formula; space group; case; theory; remark; result; measured
Nb3B2; P4/mbm, no. 127; (001) in-plane biaxial strain of +1.2%; r2SCAN; -; "cell parameter a 6.280 Å; unit cell dimension c 3.269 Å; D_calc 7.735 g/cm³; mean nearest-neighbour (NN) spacing 2.246 Å; shortest center-to-vertex distance in the Nb coordination polyhedron 2.462 Å; longest center-to-vertex distance in the Nb coordination polyhedron 2.829 Å"; "unstrained Nb3B2 (P4/mbm): density = 8 g/cm³ (X-ray); unstrained Nb3B2 (tetragonal, P4/mbm): a = 6.185, c = 3.28 Å"
MgHgZn2Te4; Amm2, no. 38; -; HSE06; -; "cell parameter a 4.465 Å; cell parameter along the b axis 8.901 Å; unit cell dimension c 12.75 Å; D_calc 5.677 g/cm³; mean nearest-neighbour (NN) spacing 2.710 Å; shortest center-to-vertex distance in the Mg coordination polyhedron 2.784 Å"; -
Ti4Si2CN; P-3m1, no. 164; -; r2SCAN; -; "cell parameter a 3.010 Å; unit cell dimension c 12.79 Å; D_calc 4.527 g/cm³; mean nearest-neighbour (NN) spacing 2.239 Å"; -
FeCo8; I4/mmm; +1% uniaxial strain along [110]; PBEsol; -; "cell parameter a 7.407 Å; unit cell dimension c 3.460 Å; D_calc 9.227 g/cm³; mean nearest-neighbour (NN) spacing 2.431 Å; shortest center-to-vertex distance in the Co coordination polyhedron 2.416 Å; longest center-to-vertex distance in the Co coordination polyhedron 2.503 Å"; -
Cu2HgSnSe2S2; Fmm2, no. 42; (001) in-plane biaxial strain of -1.6%; r2SCAN; -; "cell parameter a 7.959 Å; cell parameter along the b axis 7.969 Å; unit cell dimension c 11.46 Å; D_calc 6.106 g/cm³; mean nearest-neighbour (NN) spacing 2.380 Å; shortest center-to-vertex distance in the Cu coordination polyhedron 2.285 Å"; -
TaWCo6; Pmm2, no. 25; (001) in-plane biaxial strain of -1%; PBEsol; -; "cell parameter a 4.015 Å; cell parameter along the b axis 5.031 Å; unit cell dimension c 4.478 Å; D_calc 13.19 g/cm³; mean nearest-neighbour (NN) spacing 2.461 Å; shortest center-to-vertex distance in the W coordination polyhedron 2.504 Å"; -
RuAuCd2In2; P4/mmm; -; r2SCAN; doubtful: the k-mesh, or the interpolation on it, may be too coarse; "cell parameter a 4.513 Å; unit cell dimension c 26.28 Å"; -
TiCu2Al; P6_3/mmc, no. 194; (0001) in-plane biaxial strain of +0.75%; r2SCAN; -; "cell parameter a 4.139 Å; unit cell dimension c 7.567 Å; D_calc 5.974 g/cm³; mean nearest-neighbour (NN) spacing 2.483 Å; shortest center-to-vertex distance in the Al coordination polyhedron 2.482 Å; longest center-to-vertex distance in the Al coordination polyhedron 2.482 Å"; -
Mo2Re2S7Se; P3m1, no. 156; at 2 GPa; r²SCAN+D3(BJ); -; "cell parameter a 3.164 Å; unit cell dimension c 24.05 Å; D_calc 6.912 g/cm³; mean nearest-neighbour (NN) spacing 2.399 Å; shortest center-to-vertex distance in the Re coordination polyhedron 2.361 Å; longest center-to-vertex distance in the Re coordination polyhedron 2.548 Å"; -
TiMnFePt; Pmmm, no. 47; uniaxial strain ∥ [001]: +2.4%; PBEsol; -; "cell parameter a 3.348 Å; cell parameter along the b axis 3.922 Å; unit cell dimension c 4.070 Å; D_calc 10.99 g/cm³; mean nearest-neighbour (NN) spacing 2.578 Å; shortest center-to-vertex distance in the Fe coordination polyhedron 2.578 Å"; -
HfPt2Se4Te2; Cm, no. 8; -; r²SCAN+D3(BJ); -; "cell parameter a 19.09 Å; cell parameter along the b axis 3.804 Å; unit cell dimension c 6.044 Å; D_calc 8.626 g/cm³; mean nearest-neighbour (NN) spacing 2.580 Å; β (conventional cell) 90.96 deg"; -
C6H16Al2Cl4N2; P-1; -0.5% uniaxial strain along [010]; HSE06+D3; -; "cell parameter a 6.762 Å; cell parameter along the b axis 7.290 Å; unit cell dimension c 8.119 Å; D_calc 1.514 g/cm³; mean nearest-neighbour (NN) spacing 1.309 Å; shortest center-to-vertex distance in the Cl coordination polyhedron 2.112 Å"; -
LaScO2Se; Cmcm, no. 63; uniaxial strain ∥ [100]: +3.6%; HSE06; -; "cell parameter a 5.660 Å; cell parameter along the b axis 12.16 Å; unit cell dimension c 5.334 Å; D_calc 5.332 g/cm³; mean nearest-neighbour (NN) spacing 2.353 Å; shortest center-to-vertex distance in the La coordination polyhedron 2.417 Å"; -
In3GaAl2Sb6; C222; -; r2SCAN; -; "cell parameter a 6.351 Å; cell parameter along the b axis 19.05 Å; unit cell dimension c 6.376 Å; D_calc 5.161 g/cm³; mean nearest-neighbour (NN) spacing 2.722 Å"; -
Hf3TaS2Te5Se; Pm, no. 6; (010) in-plane biaxial strain of -1.5%; r²SCAN+D3(BJ); -; "cell parameter a 8.989 Å; cell parameter along the b axis 3.782 Å; unit cell dimension c 9.404 Å; D_calc 7.780 g/cm³; mean nearest-neighbour (NN) spacing 2.658 Å; shortest center-to-vertex distance in the Ta coordination polyhedron 2.594 Å"; -
Ag4TeSe2; P1, no. 1; uniaxial strain ∥ [100]: -1%; PBEsol; -; "cell parameter a 5.884 Å; cell parameter along the b axis 6.704 Å; unit cell dimension c 8.793 Å; D_calc 7.674 g/cm³; mean nearest-neighbour (NN) spacing 2.587 Å; shortest center-to-vertex distance in the Te coordination polyhedron 2.665 Å"; -
VSe3; Cmcm, no. 63; at 1 GPa; r²SCAN+D3(BJ); -; "cell parameter a 3.250 Å; cell parameter along the b axis 12.13 Å; unit cell dimension c 7.694 Å; D_calc 6.306 g/cm³; mean nearest-neighbour (NN) spacing 2.494 Å; d_avg (Se site to first-shell neighbours) 2.555 Å"; -
CBr4 phase II; -; at 8 GPa; r²SCAN+D3(BJ); -; "cell parameter a 19.13 Å; cell parameter along the b axis 10.53 Å; unit cell dimension c 18.73 Å; D_calc 5.083 g/cm³; mean nearest-neighbour (NN) spacing 1.922 Å; shortest center-to-vertex distance in the C coordination polyhedron 1.916 Å"; CBr4 (C2/c) at ambient pressure: density = 3.42 g/cm³
Ta2NbSbO10; Pm, no. 6; -; PBEsol; -; "cell parameter a 5.266 Å; cell parameter along the b axis 3.529 Å; unit cell dimension c 12.44 Å; D_calc 5.293 g/cm³; mean nearest-neighbour (NN) spacing 1.877 Å; β (conventional cell) 90.30 deg"; -
V2Re7; P-3m1, no. 164; (0001) in-plane biaxial strain of -0.8%; r2SCAN; -; "cell parameter a 4.302 Å; unit cell dimension c 8.012 Å; D_calc 18.17 g/cm³; mean nearest-neighbour (NN) spacing 2.604 Å; shortest center-to-vertex distance in the V coordination polyhedron 2.579 Å; longest center-to-vertex distance in the V coordination polyhedron 2.678 Å"; -
Na4MgSi2Se6; C2, no. 5; uniaxial strain ∥ [100]: -1%; HSE06; -; "cell parameter a 7.582 Å; cell parameter along the b axis 11.88 Å; unit cell dimension c 7.083 Å; D_calc 3.509 g/cm³; mean nearest-neighbour (NN) spacing 2.521 Å; shortest center-to-vertex distance in the Si coordination polyhedron 2.266 Å"; unstrained Na4MgSi2Se6 (monoclinic, C2): density = 3.506 g/cm³ (from X-ray cell)
C24H28N2O4; C2/c; at 3 GPa; r²SCAN+D3(BJ); -; "cell parameter a 24.12 Å; cell parameter along the b axis 5.124 Å; unit cell dimension c 17.68 Å; D_calc 1.513 g/cm³; mean nearest-neighbour (NN) spacing 1.144 Å; shortest center-to-vertex distance in the H coordination polyhedron 1.026 Å"; C24H28N2O4 (C2/c): a = 25.558, b = 5.754, c = 18.256 Å (single crystal, 173 K, single-crystal X-ray diffraction, on the paper's own axes)
Cs4RbKBi2; P-6m2; -; HSE06; -; "cell parameter a 6.456 Å; unit cell dimension c 12.19 Å; D_calc 4.054 g/cm³; mean nearest-neighbour (NN) spacing 3.885 Å"; -
SnTe2; P6_3mc, no. 186; uniaxial strain ∥ [0001]: -3%; r²SCAN+D3(BJ); -; "cell parameter a 4.183 Å; unit cell dimension c 12.35 Å; D_calc 6.634 g/cm³; mean nearest-neighbour (NN) spacing 2.971 Å; shortest center-to-vertex distance in the Sn coordination polyhedron 2.965 Å; longest center-to-vertex distance in the Sn coordination polyhedron 2.984 Å"; -